{"compound": "CuBiOTe", "space_group": "P4/nmm", "method": "GGA-PBE", "volume [A^3/atom]": 20.1}
{"compound": "orthorhombic TiVCo2Si2", "space_group": "Pmn21", "system": "(001) biaxial strain, ε = +1.5%", "method": "r²SCAN", "volume [A^3/atom]": 12.5}
{"compound": "trigonal ordered Si0.5Ge0.5", "space_group": "P-3m1", "system": "(11-20) biaxial strain, ε = +1.6%", "method": "BLYP", "volume [A^3/atom]": 24.1}
{"compound": "hexagonal MnCa4S5", "space_group": "P-6m2", "method": "GGA-PBE", "volume [A^3/atom]": 26.9}
{"compound": "trigonal ordered Hf1.5Ti1.5Al3C5", "space_group": "P-3m1", "method": "PET-OMat-S (machine-learned potential)", "volume [A^3/atom]": 11.4}
{"compound": "In4GaPSb4", "space_group": "Cm", "system": "+2% biaxial strain in the (010) plane", "method": "r²SCAN", "volume [A^3/atom]": 32.7}
{"compound": "hexagonal Ta2NbN3", "space_group": "P-62m", "method": "r²SCAN", "volume [A^3/atom]": 11.4}
{"compound": "hexagonal Cd3Y2Al3", "space_group": "P-6m2", "method": "GGA-PBEsol", "volume [A^3/atom]": 23.5}
{"compound": "rhombohedral ordered Mg0.5Zn0.5Se0.25Te0.75", "space_group": "R3m", "method": "PET-OMAD-S (machine-learned potential)", "volume [A^3/atom]": 28.8}
{"compound": "trigonal Al2GaP3", "space_group": "P3m1", "method": "GGA-PBEsol", "volume [A^3/atom]": 20.6}
{"compound": "rhombohedral Mg2LaNi9", "space_group": "R-3m", "system": "(0001) biaxial strain, ε = +1%", "method": "PET-OMat-S (machine-learned potential)", "volume [A^3/atom]": 13.8}
{"compound": "trigonal Cu6SeO5", "space_group": "P3m1", "system": "at 1.5 GPa", "method": "MACE-MPA-0 (machine-learned potential)", "volume [A^3/atom]": 12.9}
{"compound": "trigonal ordered In0.75Ga0.25Se0.75S0.25", "space_group": "P3m1", "system": "(0001) biaxial strain, ε = +1%", "method": "LDA", "volume [A^3/atom]": 26.5}
{"compound": "orthorhombic CSi7", "space_group": "Amm2", "method": "PET-OMat-S (machine-learned potential)", "volume [A^3/atom]": 17.6}
{"compound": "cubic Ru", "space_group": "Fm-3m", "method": "GGA-PBE", "volume [A^3/atom]": 13.8, "experimental value": "Ru (P63/mmc): volume = 13.57 Å³/atom (diffraction)"}
{"compound": "tetragonal PbCdS2", "space_group": "I4/mcm", "system": "at 6 GPa", "method": "GGA-PBE", "volume [A^3/atom]": 21.1}
{"compound": "ZnC2Se2", "space_group": "Pc", "method": "PET-MAD-S 1.6 (machine-learned potential)", "volume [A^3/atom]": 15.7}
{"compound": "LiC6", "space_group": "P6/mmm", "system": "-1.5% biaxial strain in the (0001) plane", "method": "GGA-PBEsol", "volume [A^3/atom]": 8.2}
{"compound": "Fe5Ni3", "space_group": "Cmmm", "method": "EAM (force field)", "remark": "doubtful: it relaxed to a cell whose proportions differ from the given one's by over 8%", "volume [A^3/atom]": 11.6}
{"compound": "orthorhombic PdPtSn8", "space_group": "C222", "system": "uniaxial strain ∥ [100]: +1.5%", "method": "r²SCAN", "volume [A^3/atom]": 24.2}
{"compound": "rhombohedral ordered Ga0.4Al0.6As", "space_group": "R3m", "method": "GFN1-xTB (tight binding)", "volume [A^3/atom]": 22.6}
{"compound": "rhombohedral ordered Hf0.5Zr0.5W0.5Mo1.5", "space_group": "R3m", "system": "(0001) biaxial strain, ε = +3%", "method": "GGA-PBEsol", "volume [A^3/atom]": 18.3}
{"compound": "AgF", "space_group": "Pm-3m", "system": "+2% biaxial strain in the (001) plane", "method": "GGA-PBE", "volume [A^3/atom]": 14.2, "experimental value": "unstrained AgF (Fm-3m): volume = 14.89 Å³/atom (diffraction)"}
{"compound": "orthorhombic CoPt2Ni", "space_group": "Cmmm", "system": "(010) biaxial strain, ε = +1%", "method": "PET-OMat-S (machine-learned potential)", "volume [A^3/atom]": 13.5}